PBE predicts that Al2C3Hf5 in R-3m, #166 has a V/N of 16 Å^3/atom. PBE+D3(BJ) gives GeP2Pb in P3m1, #156 a V/N of 27 Å^3/atom. LDA predicts that TaNb3N4 in P-6m2 (+0.5% biaxial strain in the (10-10) plane) has a V/N of 10 Å^3/atom. PBE predicts that MgCdS2 in P3m1 has a V/N of 25 Å^3/atom. PBE predicts that L12 MnZn3 in Pm-3m (spins alternating (111) planes) has a mass per unit volume of 7.528 g/cc and an average nearest-neighbor distance ⟨dNN⟩ of 2.695 Å. rev-vdW-DF2 gives WMoTe4 in P-3m1 (-1.5% biaxial strain in the (0001) plane) an electron effective mass m* of 0.46 m₀. LDA gives HfO8Si3 in P3m1, #156 (on the lattice of GeSi3O8) (remark: doubtful) a directionally averaged hole effective mass (harmonic mean) of 1.572 m₀. PET-OMAD-S (machine-learned potential) gives Br2ClCsPb in P4/mmm, #123 (remark: without LO-TO splitting) a highest phonon wavenumber at q = 0 (without LO–TO splitting) of 132 cm^-1. PBEsol predicts that a two-dimensional (2D) nanosheet of MoSe2 has a computed band gap of 1.6 eV. PBE0@PBE gives F8GeSnSr2 in P4mm, #99 a computed band gap of 5.5 eV. PBE+D3(BJ) gives CaHgMg2O4 in R3m, #160 a V/N of 12 Å^3/atom. PBEsol gives N5W3Zr2 in I4/mmm, #139 a mass per unit volume of 12.46 g/cc, an average nearest-neighbor distance ⟨dNN⟩ of 2.159 Å, a unit-cell edge length a of 3.107 Å, a c of 22.19 Å and a mean distance between the tungsten site and the 6 closest atoms of 2.195 Å. LDA predicts that a two-dimensional (2D) nanosheet of NiO (on the lattice of SnO) has a work function φ of 5.3 eV. PBEsol gives Se2Sn3Te in I4/mmm, #139 (-1% biaxial strain in the (100) plane) a V/N of 28 Å^3/atom. PBEsol gives Nb2O10TaV in Pm, #6 (-2.25% biaxial strain in the (001) plane) a V/N of 13 Å^3/atom. SevenNet-0 (machine-learned potential) gives alpha-Co in P6_3/mmc, #194 (remark: without LO-TO splitting) a highest phonon wavenumber at q = 0 (without LO–TO splitting) of 265 cm^-1. PBEsol gives SSeSn2 in R-3m, #166 (-1.5% biaxial strain in the (11-20) plane) (remark: without LO-TO splitting) a highest phonon wavenumber at q = 0 (without LO–TO splitting) of 189 cm^-1. PW91 gives awaruite (FeNi3) a V/N of 11 Å^3/atom. Experimentally, it has a volume of 11.14 Å³/atom (diffraction). PBE predicts that TlInP2 in R3m (+2% biaxial strain in the (11-20) plane) has a strain energy of 7.077 meV/atom and a mean biaxial stress (tension positive) of 2.028 GPa. LDA predicts that CoTa in Pm-3m, #221 (remark: not the ground state) has a D(E) averaged from about 0.2 eV below to about 0.2 eV above EF of 1.461 states/eV per atom, an average band velocity magnitude at EF of 3.730 10⁵ m/s and a maximum site-projected spin moment of 0.000 Bohr magnetons. PBE gives Ba2Sn in Pnma, #62 a unit-cell edge length a of 8.836 Å, a lattice parameter b of 5.686 Å, a c of 10.71 Å, a mass per unit volume of 4.856 g/cc, an average nearest-neighbor distance ⟨dNN⟩ of 3.543 Å and a smallest first-neighbour distance of barium of 3.503 Å. PBEsol gives cubic perovskite EuO3Ti (at 9 GPa) (remark: doubtful) a D(E) averaged from about 0.2 eV below to about 0.2 eV above EF of 0.704 states/eV per atom and a spin polarization ratio near the Fermi energy of 74.02 %. PBEsol predicts that CdS2Zn in P3m1, #156 has a V/N of 22 Å^3/atom. PBEsol predicts that a sheet of GaTe has an ionization potential (IP) of 5.3 eV.